* zinc-blende GaP [F-43m], +2.4% biaxial strain in the (001) plane: GFN1-xTB (tight binding) lowest optical phonon at the zone centre (negative if imaginary) 285.6 cm⁻¹
* cubic diamond (carbon), under biaxial strain of -1.5% in the (001) plane: PBEsol lowest optical phonon at the zone centre (negative if imaginary) 1333 cm⁻¹, mean electronic relative permittivity 5.833, long-wavelength refractive index (mean over directions) 2.415 [experiment: unstrained C (Fd-3m): electronic permittivity = 5.7; unstrained C (diamond, Fd-3m): refractive index = 2.42 (at 514.5 nm)]
* cadmium zinc tin oxide CdZnSn2O6 [R3]: MACE-MPA-0+D3(BJ) (machine-learned potential) lowest optical phonon at the zone centre (negative if imaginary) 109.4 cm⁻¹
* CoI2 (cobalt diiodide), 2D form: PET-OMat-S (machine-learned potential) lowest optical phonon at the zone centre (negative if imaginary) 54.45 cm⁻¹
* zinc-blende indium(III) phosphide [F-43m], sheared by +1.2% between the [110] and [001] axes: GFN1-xTB (tight binding) lowest optical phonon at the zone centre (negative if imaginary) 331.8 cm⁻¹
* B2PN [P-4m2]: r2SCAN lowest optical phonon at the zone centre (negative if imaginary) 425.6 cm⁻¹
* 1T-HfSe2 [P-3m1], +2% biaxial strain in the (0001) plane: MACE-MPA-0+D3(BJ) (machine-learned potential) lowest optical phonon at the zone centre (negative if imaginary) 113.2 cm⁻¹
* GeSi3 [Pmn2_1], (010) biaxial strain, ε∥ = +3%, ε⊥ = 0: PBEsol lowest optical phonon at the zone centre (negative if imaginary) 97.34 cm⁻¹
* gallium niobium carbide GaNbC2 [P6_3mc]: PBEsol lowest optical phonon at the zone centre (negative if imaginary) 82.14 cm⁻¹
* Pb2ZrTiO6 [P4mm]: PBE lowest optical phonon at the zone centre (negative if imaginary) 46.06 cm⁻¹, mean electronic relative permittivity 6.168, long-wavelength refractive index (mean over directions) 2.484, birefringence (extraordinary less ordinary index) -0.081 [experiment: PbZr0.5Ti0.5O3 (alloy, P4mm): refractive index = 2.54 (film, ellipsometry at 633 nm); PbZr0.5Ti0.5O3 (perovskite, P4mm): electronic permittivity = 5.64 (film, spectroscopic ellipsometry)]
* LiHS [Ama2]: PBEsol lowest optical phonon at the zone centre (negative if imaginary) 125.9 cm⁻¹, mean electronic relative permittivity 3.278, long-wavelength refractive index (mean over directions) 1.810
* Sn2Ge3Si3 [P3m1]: MACE-MPA-0 (machine-learned potential) lowest optical phonon at the zone centre (negative if imaginary) 47.05 cm⁻¹
* Li3AlH6 [R-3], +3% uniaxial strain along [0001]: PBEsol lowest optical phonon at the zone centre (negative if imaginary) 184.9 cm⁻¹, mean electronic relative permittivity 3.965, long-wavelength refractive index (mean over directions) 1.991, birefringence (extraordinary less ordinary index) -0.033
* In2SeS [P3m1], at 3 GPa: PET-OMAD-S+D3(BJ) (machine-learned potential) lowest optical phonon at the zone centre (negative if imaginary) 32.52 cm⁻¹
* potassium lanthanum oxide KLaO2 [R-3m], (10-10) biaxial strain, ε∥ = +3.6%, ε⊥ = 0: PET-OMat-S+D3(BJ) (machine-learned potential) lowest optical phonon at the zone centre (negative if imaginary) 70.10 cm⁻¹
* GaAlAsSb [P3m1]: PET-MAD-S 1.6 (machine-learned potential) lowest optical phonon at the zone centre (negative if imaginary) 61.56 cm⁻¹